First-principles data

According to HSE06+D3, InSeBr (P3m1) has a computed direct band gap of 2.653 eV and a median optical transition energy of 6.677 eV. At the OFR2 level, Sn3ZnN2 (P63/mmc) (remark: doubtful: it includes the strain energy of another functional's geometry) shows an enthalpy of formation of 0.33 eV/atom. According to LAK, Rb₂Cd₂AsBi (P4mm) has a computed direct band gap of 0.282 eV. According to r2SCAN+rVV10, ReMn₂Ga (Fm3̄m) has an atomic volume of 12.1 Å3/atom. According to PBEsol, Sr₂Y₂O₅ (P4/mmm) (remark: doubtful) has a hole effective mass mh* harmonically averaged over directions of 1.238 m_0. At the r²SCAN level, Ba₃ZrTi₂O₉ (Pmm2) shows a computed direct band gap of 2.978 eV. At the r²SCAN level, AgFeI₄ (C2) shows a magnetic moment of 0.00 μB per atom. At the PBEsol level, SrIn (Cmcm) shows an enthalpy of formation of -0.46 eV/atom. At the WC level, AgCu₃Al₆ (P3m1) (on the lattice of CoCu3Al6) shows a near-Fermi-level density of states (DOS, window half-width ≈ 0.2 eV) of 0.230 states/eV per atom. According to EAM (force field), bcc Cu has a K0 of 123 GPa. Measurements on Cu (fcc, Fm-3m) find a bulk modulus of 137 GPa (298 K). According to PET-MAD-S 1.6 (machine-learned potential), LuScMn₄C₄ (F222) (+3.6% biaxial strain in the (001) plane, other dimensions held) has a strain energy per atom of 36.56 meV/atom and an average in-plane stress (σxx + σyy)/2 (tensile > 0) of 14.15 GPa. At the HSE06 level, NbAu₂Co (P4/mmm) (remark: doubtful: the cell isn't fully relaxed) shows a C13 of 132.2 GPa, a C33 of 198.8 GPa, a C44 of 69.05 GPa, a largest atomic spin magnetic moment of 2.477 Bohr magnetons and an isotropic Poisson ratio (VRH) of 0.349. At the LDA level, InB₃N₄ (R3m) (remark: doubtful: the gap is so narrow that the bands may be crossed or inverted) shows a computed electronic band gap of 0.09 eV. At the r²SCAN level, Sr₄Ti₃O₁₀ (I4/mmm) (+4.5% shear strain between [110] and [001]) shows a strain energy per atom of 7.284 meV/atom and a τ of 4.091 GPa. According to SevenNet-l3i5 (machine-learned potential), IrCo6Ni5 (Cmmm) has an enthalpy of formation of 0.00 eV/atom. At the HSEsol level, Lu₆AsS₄ (Cmcm) shows a near-Fermi-level density of states (DOS, window half-width ≈ 0.4 eV) of 0.397 states/eV per atom. According to HSE06, InGaB₄As₆ (Cm) (-2% uniaxial strain along [001]) has a lattice constant a of 6.316 Å, a lattice parameter b of 10.92 Å, a c-axis length of 6.195 Å, a ρ_calc of 5.620 g cm⁻³, a ⟨dNN⟩ of 2.141 Å and a shortest As–neighbor distance in the first coordination shell of 2.069 Å. According to rev-vdW-DF2, PbS (P6₃mc) (+2% biaxial strain in the (0001) plane) has a strain energy per atom of 3.675 meV/atom and an average in-plane stress (σxx + σyy)/2 (tensile > 0) of 1.014 GPa. At the HSE06+D3 level, ZrAs₂O₆F₂ (P3̄m1) shows an atomic volume of 15.5 Å3/atom. According to HSE06, zinc blende CdS (F4̄3m) (+3% uniaxial strain along [110]) has a computed electronic band gap of 2.00 eV. Experimentally, unstrained CdS (sphalerite, F-43m) has a band gap of 2.42 eV (298 K). According to LDA, Ir3Si2 (P-3m1) has an enthalpy of formation of -0.64 eV/atom. According to r2SCAN+D3(BJ), C₁₂H₁₂S₄ (P2₁/c) (at 0.5 GPa) has an atomic volume of 9.7 Å3/atom. When C12H12S4 (P21/c) at ambient pressure is measured, the volume is 10.66 Å³/atom (296 K, diffraction). At the optB86b-vdW level, MoRe₂B₄ (Immm) shows a near-Fermi-level density of states (DOS, window half-width ≈ 0.2 eV) of 0.513 states/eV per atom. At the optB88-vdW level, GeSiO₄ (I4₁md) (+3% biaxial strain in the (001) plane, other dimensions held) shows a computed direct band gap of 2.765 eV. According to MACE-MPA-0 (machine-learned potential), Ba₂SnAsBi (Cmc2₁) has a G_VRH of 13.04 GPa, a modulus of elasticity (Hill average) of 34.21 GPa, an isotropic Poisson ratio (VRH) of 0.312, a polycrystalline longitudinal elastic wave velocity vl of 2.843 km s⁻¹, a transverse elastic wave velocity in the polycrystal of 1.485 km s⁻¹ and a θD from the mean sound velocity of 147.1 K. At the r²SCAN level, Cs₂PbHfSe₄ (P2/m) shows an atomic volume of 32.4 Å3/atom. At the r²SCAN level, FeZn₆Ga₆ (C2/m) shows a computed electronic band gap of 0.00 eV. At the HSE06 level, ZnY2SiN4 (I-42m) (on the lattice of ZnY2GeN4) shows a computed electronic band gap of 1.81 eV. At the HISS level, CH₆BF₄N₃ (R3m) (at 3 GPa) shows a computed electronic band gap of 8.20 eV. As measured, CH6BF4N3 (R3m) at ambient pressure has an optical gap of 6.42 eV (UV transmission cut-off edge). According to HSE12, SrLa₂ZrO₆ (R3̄) has a computed electronic band gap of 5.90 eV. At the r²SCAN level, Zn₄STe₃ (R3m) shows an atomic volume of 26.2 Å3/atom. According to r²SCAN, Mo₄IrRhCo₂ (P4/mmm) has a lattice constant a of 3.782 Å, a c-axis length of 7.662 Å, a ρ_calc of 12.07 g cm⁻³ and a ⟨dNN⟩ of 2.674 Å.